## MgVO$_{3}$ (Cmcm, No. 63), antimony substitutional on magnesium (Sb$_{Mg}$), 12.5% Sb doping
SCAN+rVV10 results
remark: doubtful: the result may have an error that comes from the set-up or the analysis
calculated largest spacing between adjacent energy levels near the Fermi level: 0.672 eV

## Fr2ThAt6 (Fm-3m), I substituting for At, 1 in 24
PBEsol results
calculated largest spacing between adjacent energy levels near the Fermi level: 2.547 eV
calculated gap between the highest occupied and lowest unoccupied levels: 2.547 eV

## GaAs
HSE06 results
calculated largest spacing between adjacent energy levels near the Fermi level: 1.373 eV
calculated gap between the highest occupied and lowest unoccupied levels: 1.373 eV
experimental value: band gap 1.43 eV (bulk)

## Pb$_{7}$S$_{3}$SeTe$_{3}$ (Cm, No. 8), neutral lead vacancy (V$_{Pb}$) (site 6 of 7), supercell size: 42 atoms
mBEEF results
calculated largest spacing between adjacent energy levels near the Fermi level: 1.104 eV
calculated gap between the highest occupied and lowest unoccupied levels: 0.000 eV

## CuAgSr2As2 (P-6m2), Bi_As defect (next to 3 Ag), substituted fraction x = 1/24
HSE12 results
calculated largest spacing between adjacent energy levels near the Fermi level: 0.815 eV
calculated gap between the highest occupied and lowest unoccupied levels: 0.815 eV

## K2H2AlOF5 (Cmcm)
HSE06 results
calculated largest spacing between adjacent energy levels near the Fermi level: 8.064 eV
calculated gap between the highest occupied and lowest unoccupied levels: 8.064 eV

## MgPb$_{3}$S$_{3}$Se (R3m, No. 160), arsenic substitutional on selenium (As$_{Se}$), 1/4 substitution
HSE06 results
calculated largest spacing between adjacent energy levels near the Fermi level: 0.403 eV
calculated gap between the highest occupied and lowest unoccupied levels: 0.000 eV

## BaZnO$_{2}$ (Pnma, No. 62)
HSE06 results
calculated largest spacing between adjacent energy levels near the Fermi level: 3.940 eV
calculated gap between the highest occupied and lowest unoccupied levels: 3.940 eV

## B5N2P2As (I-4m2), Zn substituting for B (next to 2 N), 1 in 25
HSE06 results
calculated largest spacing between adjacent energy levels near the Fermi level: 0.527 eV
calculated gap between the highest occupied and lowest unoccupied levels: 0.000 eV

## SbSeCl (P6$_{3}$mc, No. 186), arsenic substitutional on selenium (As$_{Se}$), 1/18 substitution
r²SCAN+D4 results
remark: doubtful: the moment doesn't fit the electron count, so bands are partly filled on this k-mesh
calculated largest spacing between adjacent energy levels near the Fermi level: 1.105 eV
calculated gap between the highest occupied and lowest unoccupied levels: 0.000 eV

## Ba3InSe4Br (Fmmm), Sb substituting for Se, 1 in 16
PBEsol results
remark: doubtful
calculated largest spacing between adjacent energy levels near the Fermi level: 0.826 eV

## orthorhombic CaGeO$_{3}$ perovskite
DSH results
calculated largest spacing between adjacent energy levels near the Fermi level: 5.242 eV
calculated gap between the highest occupied and lowest unoccupied levels: 5.242 eV

## SrP$_{3}$ (C2/m, No. 12), tellurium substitutional on phosphorus (Te$_{P}$) (site 4 of 4), 1/24 substitution
HSE06 results
calculated largest spacing between adjacent energy levels near the Fermi level: 0.423 eV
calculated gap between the highest occupied and lowest unoccupied levels: 0.000 eV

## Cd$_{2}$SnSi$_{2}$O$_{8}$ (C2/m, No. 12), neutral oxygen self-interstitial (O$_{i}$), supercell size: 26 atoms
HSE06 results
calculated largest spacing between adjacent energy levels near the Fermi level: 2.662 eV
calculated gap between the highest occupied and lowest unoccupied levels: 2.662 eV

## Cs$_{2}$MgFeC$_{6}$N$_{6}$ (Fm$\bar{3}$m, No. 225), neutral carbon vacancy (V$_{C}$), supercell size: 32 atoms
r2SCAN results
calculated largest spacing between adjacent energy levels near the Fermi level: 2.651 eV
calculated gap between the highest occupied and lowest unoccupied levels: 2.651 eV

## CdS (R3m, No. 160), neutral cadmium vacancy (V$_{Cd}$) (site 2 of 3), supercell size: 24 atoms
r2SCAN results
calculated largest spacing between adjacent energy levels near the Fermi level: 1.500 eV
calculated gap between the highest occupied and lowest unoccupied levels: 0.000 eV
experimental value: undoped CdS (wurtzite, zincblende): band gap 2.42 eV (300 K, direct)

## ordered In$_{0.5}$Al$_{0.5}$P (Pm, No. 6), silicon substitutional on phosphorus (Si$_{P}$) (site 1 of 6), 1/12 substitution
PBEsol results
calculated largest spacing between adjacent energy levels near the Fermi level: 0.915 eV
calculated gap between the highest occupied and lowest unoccupied levels: 0.000 eV
experimental value: In0.5Al0.5P (alloy, F-43m): smallest direct gap 2.69 eV (film, 5 K)

## Cd$_{3}$Ga$_{2}$HfO$_{8}$ (Cm, No. 8), neutral oxygen vacancy (V$_{O}$) (site 4 of 8), supercell size: 28 atoms
r2SCAN results
calculated largest spacing between adjacent energy levels near the Fermi level: 1.910 eV
calculated gap between the highest occupied and lowest unoccupied levels: 1.910 eV

## AlBiO4 (Cmmm), neutral Al-on-Bi antisite, 24-atom cell
PBEsol+D3(BJ) results
remark: doubtful: the moment doesn't fit the electron count, so bands are partly filled on this k-mesh
calculated largest spacing between adjacent energy levels near the Fermi level: 2.495 eV
calculated gap between the highest occupied and lowest unoccupied levels: 0.000 eV

## Ag$_{3}$AsO$_{4}$ (P$\bar{1}$, No. 2), sulfur substitutional on oxygen (S$_{O}$) (2-fold site), 1/16 substitution
HISS results
calculated largest spacing between adjacent energy levels near the Fermi level: 2.217 eV
calculated gap between the highest occupied and lowest unoccupied levels: 2.217 eV
experimental value: undoped Ag3AsO4 (P-43n): band gap 1.55 eV (powder, diffuse reflectance)

## HgZn5Te6 (P-4m2), Sb substituting for Te (site 2 of 3), 1 in 12
HSE06 results
calculated largest spacing between adjacent energy levels near the Fermi level: 1.351 eV
calculated gap between the highest occupied and lowest unoccupied levels: 0.000 eV

## Cu$_{2}$InGaO$_{4}$ (Imm2, No. 44)
evGW0@PBEsol results
calculated largest spacing between adjacent energy levels near the Fermi level: 1.898 eV
calculated gap between the highest occupied and lowest unoccupied levels: 1.898 eV

## ordered Sc$_{0.8}$Ga$_{0.2}$N (I4/mmm, No. 139), indium substitutional on scandium (In$_{Sc}$) (site 2 of 2), 1/20 substitution
HSEsol results
calculated largest spacing between adjacent energy levels near the Fermi level: 1.326 eV
calculated gap between the highest occupied and lowest unoccupied levels: 1.326 eV

## RbBC$_{4}$N$_{4}$ (I4$_{1}$/a, No. 88), neutral rubidium vacancy (V$_{Rb}$), supercell size: 40 atoms
HSE06 results
calculated largest spacing between adjacent energy levels near the Fermi level: 7.333 eV
calculated gap between the highest occupied and lowest unoccupied levels: 0.000 eV
net μ$_{spin}$ per cell: 1 μ_B
maximum local spin moment: 0.041 μ_B

## ordered Sc$_{0.875}$Al$_{0.125}$N (P2/m, No. 10), carbon substitutional on nitrogen (C$_{N}$) (site 3 of 4), 1/16 substitution
HSE06 results
calculated largest spacing between adjacent energy levels near the Fermi level: 0.568 eV
calculated gap between the highest occupied and lowest unoccupied levels: 0.000 eV

## MgAgAs-type TiPtGe, tantalum substitutional on titanium (Ta$_{Ti}$), 1/8 substitution
OFR2 results
calculated largest spacing between adjacent energy levels near the Fermi level: 1.054 eV
calculated gap between the highest occupied and lowest unoccupied levels: 0.000 eV

## HfGe$_{3}$Si$_{2}$N$_{8}$ (C2/m, No. 12), arsenic substitutional on nitrogen (As$_{N}$) (next to 1 Ge, 1 Hf and 2 Si), 1/16 substitution
LDA results
calculated largest spacing between adjacent energy levels near the Fermi level: 0.532 eV
calculated gap between the highest occupied and lowest unoccupied levels: 0.532 eV

## cubic double perovskite Ba$_{2}$UZnO$_{6}$
r²SCAN+SOC results
calculated largest spacing between adjacent energy levels near the Fermi level: 1.644 eV
calculated gap between the highest occupied and lowest unoccupied levels: 1.644 eV

## MoSeTe, bismuth substitutional on tellurium (Bi$_{Te}$) in a sheet, 1/12 substitution
HSEsol results
calculated largest spacing between adjacent energy levels near the Fermi level: 0.893 eV
net μ$_{spin}$ per cell: 1 μ_B
maximum local spin moment: 0.390 μ_B

## Ba$_{2}$CePtO$_{6}$ (Fm$\bar{3}$m, No. 225), neutral oxygen vacancy (V$_{O}$), supercell size: 40 atoms
HSE06 results
calculated largest spacing between adjacent energy levels near the Fermi level: 2.800 eV
calculated gap between the highest occupied and lowest unoccupied levels: 2.800 eV

## wurtzite MgTe (P6$_{3}$mc, No. 186)
HSE06 results
calculated largest spacing between adjacent energy levels near the Fermi level: 3.304 eV
calculated gap between the highest occupied and lowest unoccupied levels: 3.304 eV
experimental value: band gap 3.49 eV (β, wurtzite, direct)

## Mo$_{2}$RuSe$_{4}$ (P$\bar{1}$, No. 2), sulfur substitutional on selenium (S$_{Se}$) (site 4 of 4), 1/16 substitution
r²SCAN+D3(BJ) results
calculated largest spacing between adjacent energy levels near the Fermi level: 0.526 eV
calculated gap between the highest occupied and lowest unoccupied levels: 0.526 eV
experimental value: undoped Mo2RuSe4 (Chevrel phase, R-3): band gap 1.3 eV